Calculated properties

PBEsol, quasi-harmonic to first order run on hexagonal Li-Yb-Ga compound LiYbGa4 [P-6m2] finished: orientationally averaged linear TEC α at room temperature (GGA-PBEsol) = 17.1 10⁻⁶/K, average linear thermal expansion coefficient from 300 to 1000 K calculated with PBEsol = 18.0 10⁻⁶/K, average Grüneisen parameter at room temperature (PBEsol) = 1.34, thermal pressure coefficient αK_T at room temperature (PBEsol) = 2.96 MPa/K
PBEsol, quasi-harmonic to first order run on C14 ErMg2 finished: orientationally averaged linear TEC α at room temperature (GGA-PBEsol) = 16.5 10⁻⁶/K, average linear thermal expansion coefficient from 300 to 1000 K calculated with PBEsol = 17.3 10⁻⁶/K, average Grüneisen parameter at room temperature (PBEsol) = 1.36, thermal pressure coefficient αK_T at room temperature (PBEsol) = 2.21 MPa/K
PBEsol, quasi-harmonic to first order run on tetragonal strontium silver silicide (SrAg2Si2) [I4/mmm] finished: orientationally averaged linear TEC α at room temperature (GGA-PBEsol) = 15.3 10⁻⁶/K, average linear thermal expansion coefficient from 300 to 1000 K calculated with PBEsol = 16.0 10⁻⁶/K, average Grüneisen parameter at room temperature (PBEsol) = 1.88
PBEsol, quasi-harmonic to first order run on Ni4H5 [R-3m] finished: orientationally averaged linear TEC α at room temperature (GGA-PBEsol) = 18.5 10⁻⁶/K, average Grüneisen parameter at room temperature (PBEsol) = 2.42, thermal pressure coefficient αK_T at room temperature (PBEsol) = 10.24 MPa/K
PBEsol, quasi-harmonic to first order run on hexagonal zirconium molybdenum carbide (ZrMoC2) [P63/mmc] finished: orientationally averaged linear TEC α at room temperature (GGA-PBEsol) = 4.4 10⁻⁶/K, average linear thermal expansion coefficient from 300 to 1000 K calculated with PBEsol = 5.6 10⁻⁶/K, average Grüneisen parameter at room temperature (PBEsol) = 1.50, (1/a)(da/dT) at room temperature from PBEsol = 4.5 10⁻⁶/K, PBEsol linear thermal expansion coefficient along the b axis at room temperature = 4.5 10⁻⁶/K, αc (300 K, PBEsol) = 4.2 10⁻⁶/K
PBEsol, quasi-harmonic to first order run on cubic zirconium monogermanide [Fm-3m] finished: orientationally averaged linear TEC α at room temperature (GGA-PBEsol) = 7.7 10⁻⁶/K, average linear thermal expansion coefficient from 300 to 1000 K calculated with PBEsol = 8.2 10⁻⁶/K, average Grüneisen parameter at room temperature (PBEsol) = 1.39
PBEsol, quasi-harmonic to first order run on tetragonal magnesium nickel germanide (Mg5Ni2Ge) [I4/mcm] finished: orientationally averaged linear TEC α at room temperature (GGA-PBEsol) = 15.4 10⁻⁶/K, average linear thermal expansion coefficient from 300 to 1000 K calculated with PBEsol = 16.3 10⁻⁶/K, average Grüneisen parameter at room temperature (PBEsol) = 1.26, thermal pressure coefficient αK_T at room temperature (PBEsol) = 2.76 MPa/K
PBEsol, quasi-harmonic to first order run on MAX-phase Ti2AlN finished: orientationally averaged linear TEC α at room temperature (GGA-PBEsol) = 7.4 10⁻⁶/K, average linear thermal expansion coefficient from 300 to 1000 K calculated with PBEsol = 8.7 10⁻⁶/K, average Grüneisen parameter at room temperature (PBEsol) = 1.39; vs expt.: linear thermal expansion coefficient = 8.8 10⁻⁶/K (polycrystal, 298 to 1573 K, dilatometry)
PBEsol, quasi-harmonic to first order run on orthorhombic ThAlGeSi [Cmcm] finished: orientationally averaged linear TEC α at room temperature (GGA-PBEsol) = 14.9 10⁻⁶/K, average linear thermal expansion coefficient from 300 to 1000 K calculated with PBEsol = 15.7 10⁻⁶/K, average Grüneisen parameter at room temperature (PBEsol) = 2.16
PBEsol, quasi-harmonic to first order run on CsLiBrCl [P4/nmm] finished: orientationally averaged linear TEC α at room temperature (GGA-PBEsol) = 48.7 10⁻⁶/K, average Grüneisen parameter at room temperature (PBEsol) = 1.90, thermal pressure coefficient αK_T at room temperature (PBEsol) = 2.47 MPa/K
PBEsol, quasi-harmonic to first order run on orthorhombic Cu2Si3P5 [Imm2] finished: orientationally averaged linear TEC α at room temperature (GGA-PBEsol) = 4.4 10⁻⁶/K, average linear thermal expansion coefficient from 300 to 1000 K calculated with PBEsol = 5.6 10⁻⁶/K, average Grüneisen parameter at room temperature (PBEsol) = 0.67, thermal pressure coefficient αK_T at room temperature (PBEsol) = 1.33 MPa/K
PBEsol, quasi-harmonic to first order run on Ti2AlB2 [Cmmm] finished: orientationally averaged linear TEC α at room temperature (GGA-PBEsol) = 7.4 10⁻⁶/K, average linear thermal expansion coefficient from 300 to 1000 K calculated with PBEsol = 9.0 10⁻⁶/K, average Grüneisen parameter at room temperature (PBEsol) = 1.39
PBEsol, quasi-harmonic to first order run on Lu2CSb [P63/mmc] finished: orientationally averaged linear TEC α at room temperature (GGA-PBEsol) = 9.9 10⁻⁶/K, average linear thermal expansion coefficient from 300 to 1000 K calculated with PBEsol = 10.6 10⁻⁶/K, average Grüneisen parameter at room temperature (PBEsol) = 1.50, thermal pressure coefficient αK_T at room temperature (PBEsol) = 2.88 MPa/K
PBEsol, quasi-harmonic to first order run on hexagonal Laves phase HfAl2 finished: orientationally averaged linear TEC α at room temperature (GGA-PBEsol) = 9.9 10⁻⁶/K, average linear thermal expansion coefficient from 300 to 1000 K calculated with PBEsol = 10.7 10⁻⁶/K, average Grüneisen parameter at room temperature (PBEsol) = 1.64, thermal pressure coefficient αK_T at room temperature (PBEsol) = 3.62 MPa/K
PBEsol, quasi-harmonic to first order run on orthorhombic lithium lutetium cobalt boride (LiLuCo2B8) [Amm2] finished: orientationally averaged linear TEC α at room temperature (GGA-PBEsol) = 6.7 10⁻⁶/K, average linear thermal expansion coefficient from 300 to 1000 K calculated with PBEsol = 8.8 10⁻⁶/K, average Grüneisen parameter at room temperature (PBEsol) = 1.29, thermal pressure coefficient αK_T at room temperature (PBEsol) = 4.08 MPa/K
PBEsol, quasi-harmonic to first order run on B1 magnesium sulfide finished: orientationally averaged linear TEC α at room temperature (GGA-PBEsol) = 15.9 10⁻⁶/K, average linear thermal expansion coefficient from 300 to 1000 K calculated with PBEsol = 17.1 10⁻⁶/K, average Grüneisen parameter at room temperature (PBEsol) = 1.70; vs expt.: linear thermal expansion coefficient = 14.6 10⁻⁶/K (cubic)